Calculated properties

Formula	Space group	System	Theory	Remark	Result	measured
MgAs2	I4122	-	PBEsol	doubtful	⟨ε_∞⟩ 11.80; lattice thermal conductivity at room temperature, averaged over x, y and z 4.316 W m-1 K-1; 300 K lattice thermal conductivity (LTC) transverse to the c axis 3.610 W m-1 K-1; c-axis phonon thermal conductivity κ_ph at room temperature 5.727 W m-1 K-1; direction-averaged lattice contribution to the thermal conductivity at room temperature with every element isotopically pure 4.341 W m-1 K-1; long-wavelength index of refraction (isotropic average) 3.434	-
orthorhombic CdBe3S3Se	#25	+3% strain along the [100] axis, no transverse cell relaxation	LDA	-	strain energy 6.865 meV/atom; stress along the uniaxial loading direction (positive for tension) 4.288 GPa	-
orthorhombic CoNiGeSi	#31	-	PBEsol	-	lowest optical phonon frequency at Γ (imaginary shown as negative) 123.8 cm-1	-
3R-ZnIn2S4	-	+0.5% equibiaxial strain in (0001)	r2SCAN+D3(BJ)-ATM	-	atomic volume 23 Å³ per atom	unstrained ZnIn2S4 (R3m): volume 22.65 Å³/atom (diffraction)
orthorhombic AlGa3N4	#25	-	DD-r2SCANH	-	calculated E_gap 4.2 eV	Al0.25Ga0.75N (alloy, amorphous): optical gap 4.1 eV (film, from transmission cutoff near 300 nm, UV-visible transmission)
L12 NbZn3	-	-	r²SCAN	-	density 8.085 g/cm³; mean nearest-neighbor separation 2.758 Å; length of lattice vector a 3.901 Å; ⟨d⟩ from the Zn site to its 12 NNs 2.758 Å	a = 3.934 Å (diffraction)
monoclinic PbZn3SSe3	#8	-	PET-OMat-S (machine-learned potential)	-	lowest optical phonon frequency at Γ (imaginary shown as negative) 30.34 cm-1	-
tetragonal TaNbMo2	#123	-	HSEsol+SOC	-	calculated E_gap 0.0 eV	-
tetragonal Ta2CoRu5	#139	at 1.5 GPa	HSE06	-	calculated E_gap 0.0 eV	-
Cr3SnGe2	P6/mmm	-	PBEsol	-	atomic volume 16 Å³ per atom	-
tetragonal Y2CuAgC	#123	-	MACE-MPA-0 (machine-learned potential)	-	ΔE_f -0.2 eV/atom	-
monoclinic NbVRu	#8	-	r²SCAN	-	atomic volume 15 Å³ per atom	-
tetragonal Al5P2AsN2	#119	at 3 GPa	r2SCAN+D4	doubtful	birefringence (n_e − n_o) 0.093	-
Sn3WS2Se3	P3m1	-	r2SCAN+rVV10	-	lowest optical phonon frequency at Γ (imaginary shown as negative) 17.38 cm-1	-
Cd2Be2STe3	P3m1	-	r²SCAN	-	calculated smallest valence-to-conduction band gap at the same k-point 0.908 eV	-
Sc2TeS	R3m	+2% biaxial strain in the (11-20) plane, other dimensions held	HSE06	doubtful: the average over energy may be far from the value at the Fermi level itself, and can even change the other way	density of electronic states g(E) within roughly 0.2 eV on either side of the Fermi level 0.165 states/eV per atom	-